Simulation summary

[r2SCAN0] tetragonal PTO in P4mm, +3% biaxial strain parallel to (001), zero out-of-plane strain: calculated minimum direct band gap = 4.473 eV
[WC] cubic magnesium silicide (remark: doubtful: the gap is so narrow that the bands may be crossed or inverted): calculated minimum direct band gap = 1.858 eV; vs expt.: smallest direct gap 2.17 eV
[HSE06@PBE] tetragonal lanthanum oxytelluride in I4/mmm: calculated minimum direct band gap = 3.298 eV
[HSE06@PBE] tetragonal GaAlN2 in P4/mmm, -3% uniaxial strain parallel to [001]: calculated minimum direct band gap = 3.239 eV
[r2SCAN] tetragonal GaAl2N3 in I4/mmm, (100) plane strained biaxially by -2.25%: calculated minimum direct band gap = 4.170 eV; vs expt.: GaAl2N3 (alloy, P63mc): band gap 4.87 eV (film, optical transmittance and reflectance)
[GW (G0W0 from PBE)] zinc(II) oxide, (0001) plane strained biaxially by +2%: calculated minimum direct band gap = 1.855 eV; vs expt.: unstrained ZnO (P63mc): band gap 3.37 eV (300 K)
[LDA] tetragonal AlB2N2P in I-4m2, (001) plane strained biaxially by -2.4%: calculated minimum direct band gap = 1.073 eV
[HSE06@PBE] rhombohedral boron suboxide in R-3m, (0001) plane strained biaxially by -3%: calculated minimum direct band gap = 2.959 eV
[GW (G0W0 from PBE)] trigonal MgBe2N2 in P-3m1: calculated minimum direct band gap = 6.732 eV
[LAK] trigonal InGaAlN3 in P3m1, -2.4% biaxial strain parallel to (0001), zero out-of-plane strain: calculated minimum direct band gap = 1.453 eV
[PBE+D3(BJ)] rhombohedral cadmium(II) chloride in R-3m, at a pressure of 1.5 GPa: calculated minimum direct band gap = 3.605 eV; vs expt.: CdCl2 (R-3m) at ambient pressure: band gap 6.4 eV (single crystal, near-normal-incidence reflectance)
[PBE+D3] zinc-blende aluminium phosphide in F-43m, at a pressure of 3 GPa: calculated minimum direct band gap = 3.549 eV; vs expt.: AlP (zincblende, F-43m) at ambient pressure: smallest direct gap 3.62 eV (298 K)
[PBEsol] half-Heusler YNiSb: calculated minimum direct band gap = 1.270 eV
[PBE] rock-salt strontium selenide in Fm-3m: calculated minimum direct band gap = 2.741 eV; vs expt.: smallest direct gap 4.47 eV (NaCl structure, 2 K, at X)
[HSE06@PBE] tetragonal barium trisulfide in P-421m, (110) plane strained biaxially by -2%: calculated minimum direct band gap = 2.300 eV; vs expt.: BaS3 (P-421m): optical gap 2.6 eV (give or take 0.1, at room temperature, from a Tauc plot of transmittance, on a polycrystalline film)
[PBEsol] vacancy-ordered double perovskite rubidium hexabromostannate: calculated minimum direct band gap = 1.118 eV
[rSCAN] cubic Na3OCl in Pm-3m, (001) plane strained biaxially by +0.5%: calculated minimum direct band gap = 2.635 eV
[GW (G0W0 from PBE)] antifluorite potassium sulphide: calculated minimum direct band gap = 4.416 eV
[HSE06] trigonal InScN2 in P3m1, constrained to the InAlN2 lattice: calculated minimum direct band gap = 3.033 eV
[PBE] cooperite (platinum monosulfide): calculated minimum direct band gap = 0.359 eV; vs expt.: optical gap 1.4 eV (at an unstated temperature, by diffuse reflectance)
[PBE0] In2AlAs3 in I-4m2: calculated minimum direct band gap = 1.712 eV
[LDA] 2H-LiNbS2 in P63/mmc: calculated minimum direct band gap = 1.608 eV
[HSE06@PBE] NaCl-type cesium bromide: calculated minimum direct band gap = 5.572 eV; vs expt.: CsBr (Pm-3m): band gap 7.3 eV
[AM05] rutile stannic oxide: calculated minimum direct band gap = 0.314 eV; vs expt.: band gap 3.6 eV (tetragonal)
[HSE06@PBE] rock-salt SrO in Fm-3m, +1.5% biaxial strain in the (001) plane: calculated minimum direct band gap = 5.072 eV; vs expt.: unstrained SrO (NaCl type, Fm-3m): smallest direct gap 5.79 eV (single crystal, 2 K, direct gap at X point)
[GFN1-xTB (tight binding)] 3C-silicon carbide, -2% uniaxial strain parallel to [110]: calculated minimum direct band gap = 3.725 eV; vs expt.: unstrained SiC (cubic, F-43m): smallest direct gap 6.0 eV (300 K)
[PBEsol] AlBN2 in P3m1: calculated minimum direct band gap = 4.990 eV
[HSE06@PBE] w-BN in P63mc, at 10 GPa: calculated minimum direct band gap = 10.12 eV; vs expt.: BN (hexagonal (layered), P63/mmc): smallest direct gap 6.42 eV (film, 300 K, photocurrent excitation spectroscopy)
[PBE+D3] KCaF3 in Pm-3m (remark: doubtful): calculated minimum direct band gap = 6.722 eV; vs expt.: KCaF3 (Pnma): band gap 10.86 eV
[GW (G0W0 from PBE)] aluminum arsenide, -2.4% biaxial strain parallel to (110), zero out-of-plane strain: calculated minimum direct band gap = 3.030 eV; vs expt.: unstrained AlAs (F-43m): smallest direct gap 3.01 eV (300 K)
[PBEsol] MgAl2O4 spinel in Fd-3m, -3% uniaxial strain along [001], other dimensions held: calculated minimum direct band gap = 5.511 eV
[PBE0@PBE] beta-cristobalite silicon dioxide in I-42d: calculated minimum direct band gap = 8.391 eV; vs expt.: SiO2 (P42/mnm): optical gap 8.75 eV (single crystal, 290 K, optical absorption threshold)